{"compound": "GaLuO3", "space_group": "R-3c", "method": "r2SCAN", "cell volume per atom [Å3/atom]": 13.0}
{"compound": "Fe3Ni2Pd6Si2", "space_group": "I-43m", "method": "r2SCAN", "cell volume per atom [Å3/atom]": 13.2}
{"compound": "Fe3H22Th4", "space_group": "P-43m", "method": "r2SCAN", "cell volume per atom [Å3/atom]": 9.5}
{"compound": "Ba6Gd2O18Te3", "space_group": "P-3", "method": "r2SCAN", "cell volume per atom [Å3/atom]": 15.7}
{"compound": "CN2TiV2", "space_group": "P6_3/mmc", "method": "r2SCAN", "cell volume per atom [Å3/atom]": 9.0}
{"compound": "arsenolite (As4O6)", "space_group": "Fd-3m", "experimental value": "volume = 16.98 Å³/atom (diffraction)", "method": "r2SCAN+rVV10", "cell volume per atom [Å3/atom]": 16.3}
{"compound": "AlOs4Si3", "space_group": "P4/mmm", "method": "r2SCAN", "cell volume per atom [Å3/atom]": 12.8}
{"compound": "O3Pt2Zn", "space_group": "I-4m2", "method": "r2SCAN", "cell volume per atom [Å3/atom]": 12.6}